Calculated properties

Crystal & Space group & experiment & Theory & Remark & Result \\
\hline
orthorhombic iodine & - & volume = 42.63 Å³/atom (diffraction) & r2SCAN & - & volume per atom 44 Å^3/atom \\
Ba$_2$ZnSi$_2$O$_7$ & C2/c & - & RPBE & - & ε$_{inf}$ 3.08 \\
zirconium silicon sulfide (ZrSiS) & P4/nmm & a = 3.544 Å (tetragonal) & HSE06 & - & unit-cell parameter a 3.544 Å; lattice constant c 8.037 Å \\
cubic Laves phase HfV$_2$ & - & - & PET-OMat (a learned potential that was trained on PBE), at its own relaxed structure and not DFT's & in space group I4_1/amd & formation energy per atom 0.0 eV per atom \\